Computed values

| Crystal | System | Theory | Remark | ω_max(Γ) [cm^-1] | lab value |
|---|---|---|---|---|---|
| chalcopyrite copper gallium diselenide | -0.5% [001] uniaxial strain | PBEsol+D3(BJ) | without LO-TO splitting | 258 | unstrained CuGaSe2 (I-42d): highest zone-centre phonon 257 cm⁻¹ (polarised infrared reflectivity) |